{"formula": "Cs2TiF6 (caesium hexafluorotitanate)", "sg": "P-3m1", "case": "-0.75% (0001) biaxial strain", "xc": "r2SCAN+rVV10", "computed E_g (direct) [eV]": 5.507}
{"formula": "InTaO4", "sg": "Cmmm", "case": "+1% biaxial strain in the (100) plane", "xc": "PET-MAD-S 1.6 (machine-learned potential)", "strain energy E_s [meV per atom]": 3.454, "⟨σ_∥⟩ (tension positive) [GPa]": 4.347}
{"formula": "WMoO6", "sg": "P21", "case": "-3% uniaxial strain along [010]", "xc": "PBE0@PBE", "computed E_g (direct) [eV]": 3.685}
{"formula": "D022 tantalum trialuminide", "xc": "GGA-PBE", "average volume per atom [Å³ per atom]": 16.0, "experimental value": "volume 15.75 Å³/atom (293 K, diffraction)"}
{"formula": "TiO2 (titania)", "sg": "P3_221", "case": "-2.4% (11-20) biaxial strain", "xc": "GGA-PBEsol", "minimum optical phonon frequency ω_min at the Γ point (imaginary modes negative) [cm⁻¹]": 71.45, "average high-frequency dielectric constant": 3.748, "mean long-wavelength refractive index": 1.936, "experimental value": "unstrained TiO2 (anatase, I41/amd): refractive index 2.5; unstrained TiO2 (rutile, P42/mnm): electronic permittivity 7 (single crystal, direction not clearly stated)"}
{"formula": "LuScSi2O7", "sg": "C2", "xc": "MACE-MPA-0 (machine-learned potential)", "bulk modulus B_0 [GPa]": 153}
{"formula": "GeSiO4", "sg": "P2", "xc": "GGA-PBE", "remark": "doubtful", "hole effective mass (harmonic mean over directions) [m₀]": 5.186}
{"formula": "AlBN2", "sg": "P-6m2", "case": "under 8 GPa", "xc": "PBE+D3(BJ)", "lattice parameter a [Å]": 2.842, "c [Å]": 5.886, "density ρ [g cm⁻³]": 2.653, "mean nearest-neighbour distance [Å]": 1.641, "minimum first-shell coordination distance d_min of N [Å]": 1.641, "longest N bond length in the first coordination shell [Å]": 1.641}
{"formula": "CrB-type YSi", "sg": "Cmcm", "case": "-2.4% biaxial strain in the (100) plane", "xc": "MS2", "near-Fermi-level density of states (DOS, window half-width ≈ 0.2 eV) [states/eV per atom]": 0.479, "average Fermi velocity [10⁵ m/s]": 4.681}
{"formula": "In2SeS", "sg": "Pm", "case": "uniaxially strained by -3% along [100]", "xc": "PBE+D3(BJ)", "remark": "doubtful", "average high-frequency dielectric constant": 7.746, "mean long-wavelength refractive index": 2.783}
{"formula": "Nb2O5", "sg": "Cm", "xc": "r²SCAN", "remark": "doubtful", "mean nearest-neighbour distance [Å]": 1.916}
{"formula": "In4AsP3", "sg": "Cm", "case": "Cm ordering, 46% unlike pairs", "xc": "GGA-PBEsol", "remark": "doubtful: it includes the strain energy of another functional's geometry", "heat of formation [eV per atom]": -0.20}
{"formula": "Cd2SSe", "sg": "R3m", "case": "-2% (0001) biaxial strain", "xc": "Stillinger-Weber (force field)", "minimum optical phonon frequency ω_min at the Γ point (imaginary modes negative) [cm⁻¹]": 85.21}
{"formula": "Ga4TeSe3", "sg": "P-3m1", "case": "[11-20]–[0001] shear strain: +2.25%", "xc": "PET-MAD-S 1.6+D3(BJ) (machine-learned potential)", "strain energy E_s [meV per atom]": 0.343, "tangential stress [GPa]": 0.187}
{"formula": "HfTiSi", "sg": "P6_3/mmc", "case": "-1.2% (0001) biaxial strain", "xc": "DFT-LDA", "remark": "doubtful", "near-Fermi-level density of states (DOS, window half-width ≈ 0.2 eV) [states/eV per atom]": 0.379}
{"formula": "ZrTaN2", "sg": "P-6m2", "xc": "MACE-MPA-0 (machine-learned potential)", "bulk modulus B_0 [GPa]": 293}